Simulation summary

crystal; space group; method; net spin moment [μ_B/atom]; measured
NiH2I2; C2/m; r²SCAN+U+rVV10; 0.00; -
rhombohedral Hf3Mn7Fe2; R-3m; DFT (r2SCAN); 0.00; -
hexagonal UCoSn; P-62m; DFT (r2SCAN); 0.71; saturation moment per atom = 0.4033 μB
orthorhombic PaNp2O6; Immm; r²SCAN+U; 0.00; -